Computed values

compound & space group & system & measured & method & result \\
\hline
NaAgBi & P4/nmm & - & - & r²SCAN+rVV10 & shear modulus G 8 GPa; E 22 GPa \\
La2Sc2O(310) slab & P4/mmm & - & - & r²SCAN+rVV10 & E_surf 1.3 J/m2 \\
BaGdAgTe3 & Cmcm & neutral gadolinium-site vacancy (V_Gd), Gd-rich & - & r²SCAN & E_f 6.2 eV \\
Hf2Ni6Pt(100) slab & C2/m & no spin & - & r²SCAN & work function φ 4.2 eV \\
Hf36C30F & C2/m & no spin & - & r²SCAN & formation energy per atom -1.1 eV per atom \\
AgIrS2 & P21/m & neutral iridium-site vacancy (V_Ir) & - & r²SCAN & vacancy-induced change in total magnetic moment 0.99 μB \\
Rb2MgWO2(PO4)2 & P1 & - & - & r²SCAN & formation energy per atom -2.6 eV per atom \\
ordered ZnSe0.8S0.2 & I-4 & - & - & DD-r²SCANH with spin-orbit coupling & minimum direct energy gap less the fundamental gap with the dielectric-dependent hybrid DD-r²SCANH 0.00 eV \\
α-ZnP2O6 & - & - & volume 11.31 Å³/atom (diffraction) & r²SCAN+rVV10 & atomic volume 11 Å³/atom \\
Y2Co5B4 & Fmmm & - & - & r²SCAN & flatness of the equilibrium crystal habit 1.14; Wulff-averaged surface energy 2.30 J/m2; formation energy of a 5 nm nanoparticle -0.243 eV per atom \\
Hf2Zn3Al & R-3m & - & - & r²SCAN & shear modulus G 79 GPa; E 196 GPa \\
ScNbN2 & P63/mmc & - & - & HSE06 & theoretical E_g^dir 0.43 eV; theoretical band gap with SOC 0.37 eV \\
Ta11IrSi24 & C2 & - & - & r²SCAN & formation energy per atom -0.4 eV per atom \\
SrRh3P2(001) slab & C2/m & - & - & r²SCAN & E_surf 1.2 J/m2 \\
Ti6GaSb & Amm2 & - & - & r²SCAN & net magnetization 0.0 μB per atom \\
MnAsSe4 & C2/m & - & - & r²SCAN+rVV10 & mass density 5.55 g/cc; energy relative to the most stable decomposition products 46 meV atom⁻¹; energy of cohesion 3.24 eV per atom; DOS at E_F 0.25 per eV per atom \\
HfAu5 & C2/m & - & - & r²SCAN & elongation of the equilibrium crystal shape 1.01; flatness of the equilibrium crystal habit 1.29; Wulff area fraction of the main facet family 26 %; Wulff-averaged surface energy 1.083 J/m2; formation energy of a 5 nm nanoparticle -0.141 eV per atom; particle sphericity from the Wulff construction 0.93 \\
Sr2MgTeO6(11-1) slab & C2/m & - & - & r²SCAN & E_surf 1.4 J/m2 \\
PtGeAs & P2/m & - & - & r²SCAN & formation energy per atom -0.4 eV per atom \\
Y5Hg3 & P63/mcm & - & - & r²SCAN+rVV10 & atomic volume 27 Å³/atom \\
MgInGaO4(210) slab & P4122 & - & - & r²SCAN & E_surf 1.6 J/m2 \\
Mg2InPN4 & Pmn21 & - & - & r²SCANh & net magnetization 0.0 μB per atom \\
Sr9In3O2 & P-3m1 & - & - & r²SCAN & atomic volume 32 Å³/atom \\
NaSrAs & P-62m & - & - & r²SCAN & mass density 3.81 g/cc; energy relative to the most stable decomposition products -75 meV atom⁻¹; energy of cohesion 2.98 eV per atom \\